Computed values

With HSE, we obtain for Li₂SiSn₃Te₆ [C2/m] a theoretical Eg of 0.0 eV.
With r²SCAN, we obtain for calcium ferrite-type CaAl2O4 [Pnma] an a of 8.914 Å, a unit-cell edge length b of 2.868 Å, a c-axis length of 10.32 Å, a calculated density of 3.978 g/cm3, an average nearest-neighbor distance ⟨dNN⟩ of 1.973 Å and a shortest O–X distance (X in the first shell) of 1.891 Å. Measurements on CaAl2O4 (Pnma) find a = 8.92, b = 2.871, c = 10.316 Å (powder, X-ray diffraction, on the paper's own axes). Measurements on CaAl2O4 (orthorhombic) find a density of 2.98 g/cm³ (single crystal).
Calculations on SeO3 [P-421c] (at 4 GPa) with rev-vdW-DF2 yield a conduction-band effective mass of 0.50 m0.
Calculations on Ag₂NiPd₉ [P4/mmm] (-3% equibiaxial strain in (001)) with GGA-PBEsol yield a strain perpendicular to the (001) plane of 4.220 %.
With DFT-LDA, we obtain for Bi3InS6 [R3m] (at 0.5 GPa) a mean atomic volume of 23 Å^3/atom.
With HSE06@PBE, we obtain for an ultrathin sheet of SSeSn₂ a theoretical smallest direct gap of 1.458 eV.
With HISS, we obtain for CrB-type BMn (+1.6% equibiaxial strain in (010)) a net spin moment of 1.4 μ_B/atom. Measurements on unstrained BMn (Cmcm) find a saturation moment per atom of 0.77 μB (10 K, vibrating-sample magnetometry).
Calculations on Ge₃Nb₂Zr₂ [C2/m] (+0.75% equibiaxial strain in (001)) with GGA-PBEsol yield a mean atomic volume of 18 Å^3/atom.
With TASK, we obtain for CrN [I4/mmm] (-1% strain applied along the [100] axis) a density of electronic states g(E) within roughly 0.4 eV on either side of the Fermi level of 0.277 states/eV per atom and a highest spin moment of any atom of 2.771 μB. Experimentally, unstrained CrN (orthorhombic, Pnma) has an ordered moment of 2.4 μB (for Cr).
With r2SCAN+SOC, we obtain for Pd₃V [Pm-3m] a largest magnitude of the atomic orbital moment μL of 0.023 μB.
Calculations on A15 V3Ir [Pm-3n] with r²SCAN yield a mean atomic volume of 13 Å^3/atom. In experiments on V3Ir (Pm-3n), the volume is 13.70 Å³/atom (diffraction).
With GGA-PBEsol, we obtain for FeGa₃ [P4₂/mnm] (+4.5% shear deformation between [100] and [001]) a theoretical Eg of 0.3 eV.
With HSE, we obtain for L12 Ni₃Pt [Pm-3m] (spin polarization neglected) a density of electronic states g(E) within roughly 0.4 eV on either side of the Fermi level of 0.950 states/eV per atom.
Calculations on C₆H₃Cl₂NO₂ [P2₁/m] (pressurized to 6 GPa) with r2SCAN+D3(BJ) (remark: doubtful: two programs disagree under rVV10) yield a conduction-band effective mass of 1.77 m0.
Calculations on BaNiO₃ [Pm-3m] with GGA-PBEsol yield a density of electronic states g(E) within roughly 0.2 eV on either side of the Fermi level of 1.054 states/eV per atom, a spin polarization ratio near the Fermi energy of -70.88 % and a highest spin moment of any atom of 0.677 μB.
Calculations on N₂SbU₂ [P-3m1] with GGA-PBEsol yield a mean atomic volume of 18 Å^3/atom. As measured, N2SbU2 (I4/mmm) has a volume of 18.67 Å³/atom (diffraction).
With PET-OMat-S (machine-learned potential), we obtain for Ag₈Al₃Ga₃ [Pm] (Pm-type order, 42% pairs of dissimilar atoms) a ΔEf of 0.0 eV atom⁻¹.
Calculations on Sn3Pb3S2Te4 [Pm] (-1% uniaxial strain along [100]) with HSE yield a mean atomic volume of 31 Å^3/atom.
Calculations on Ti2O3 [Ia-3] with vdW-DF-C09 yield a density of electronic states g(E) within roughly 0.4 eV on either side of the Fermi level of 0.722 states/eV per atom, a spin polarization ratio near the Fermi energy of 48.20 % and a highest spin moment of any atom of 0.953 μB.
With mTASK, we obtain for Cs₂HgPo₂ [C2/m] (remark: doubtful) a conduction-band effective mass of 0.47 m0.
Calculations on Ag₂Al [Pmmn] (-0.5% equibiaxial strain in (001)) with PET-OMat-S (machine-learned potential) yield an E_strain of 0.290 meV/atom and an average in-plane normal stress (+ tensile, − compressive) of -0.539 GPa.
Calculations on Sr4Zn [I4/mmm] (+1.2% biaxial strain in the (100) plane) with HSE yield a mean atomic volume of 47 Å^3/atom.
Calculations on Co₃Ir [Imm2] (+1.6% (001) biaxial strain, out-of-plane dimension fixed) with PBEsol+DMFT yield a highest long-lived on-site d-electron moment in the paramagnetic (PM) phase of 0.716 μB, a largest instantaneous d-shell magnetic moment of 1.626 μB and a mass enhancement factor of 2.050.
Calculations on Bi₂Na₄Zn [R-3m] with SOGGA yield a ΔEf of -0.2 eV atom⁻¹.